Calculations on Ga1 O3 Y1 (space group R-3, no. 148) with DFT (r2SCAN) yield a volume of 11.9 Å³/atom.
With DFT (r2SCAN), we obtain for LiCuIn2Se4 (space group I-4) a volume of 25.3 Å³/atom.
With DFT (r2SCAN), we obtain for Cu2 Mg1 Se4 Sn1 (space group Pmn2_1, no. 31) a volume of 24.0 Å³/atom.
Calculations on Ta13Sn3 (space group Amm2) with DFT (r2SCAN) yield a volume of 18.7 Å³/atom.
With r2SCAN+U, we obtain for O5 V2 (space group P-3m1, no. 164) a volume of 19.2 Å³/atom. Experimentally, O5 V2 (Pmmn) has a volume of 12.65 Å³/atom (diffraction).
Calculations on AlGeSe3 (space group P-31m) with DFT (r2SCAN) yield a volume of 24.7 Å³/atom.
With r2SCAN+rVV10, we obtain for B12 Hf1 (space group Fm-3m, no. 225) a volume of 7.7 Å³/atom.
With DFT (r2SCAN), we obtain for C2 Co3 Cr3 Ta6 (space group Imm2, no. 44) a volume of 13.2 Å³/atom.
Calculations on Cs1 F3 Na2 (space group Immm, no. 71) with r2SCAN+rVV10 yield a volume of 16.9 Å³/atom.
Calculations on In1 N1 Ti1 Zr1 (space group P-3m1, no. 164) with hybrid DFT (HSE06) yield a volume of 15.8 Å³/atom.
With DFT (r2SCAN), we obtain for Cu48 Os1 Sn15 (space group Fmm2, no. 42) a volume of 13.9 Å³/atom.
Calculations on laihunite (Fe3Si2O8) with r2SCANh yield a volume of 10.9 Å³/atom.
With r2SCAN+rVV10, we obtain for Ag1 C1 Cs1 O3 (space group Ibca, no. 73) a volume of 16.9 Å³/atom.
Calculations on Ca1 Ge2 Pt2 (space group P4/nmm, no. 129) with DFT (r2SCAN) yield a volume of 18.8 Å³/atom.
With r2SCAN+rVV10, we obtain for CaMg2N2 (space group P-3m1) a volume of 13.0 Å³/atom.
With DFT (LDA), we obtain for NaBaGe (space group Cmcm) a volume of 32.2 Å³/atom.
Calculations on Cu1 Nb1 O3 (space group R3c, no. 161) with r2SCAN+U yield a volume of 11.2 Å³/atom. Measurements on Cu1 Nb1 O3 (C2/m) find a volume of 13.54 Å³/atom (diffraction).
With DFT (r2SCAN), we obtain for Fe2 Lu1 Si2 (space group I4/mmm, no. 139) a volume of 15.0 Å³/atom.
Calculations on Be8 Cd7 P32 Pb1 Sn16 (space group P-4, no. 81) with r2SCANh yield a volume of 22.6 Å³/atom.
Calculations on Ba1 P2 Si1 (space group I-42d, no. 122) with DFT (r2SCAN) yield a volume of 24.7 Å³/atom.
With hybrid DFT (HSE06), we obtain for Ba1 Bi2 O4 (space group C2/m, no. 12) a volume of 22.6 Å³/atom.
Calculations on Cu4 Ga3 Hg8 Rh1 S16 (space group I-4, no. 82) with DFT (r2SCAN) yield a volume of 21.9 Å³/atom.
Calculations on Ac3 Al5 O12 (space group Ia-3d, no. 230) with hybrid DFT (HSE06) yield a volume of 12.5 Å³/atom.
With DFT (r2SCAN), we obtain for Sr2Ta5O9 (space group P4/mmm) a volume of 12.9 Å³/atom.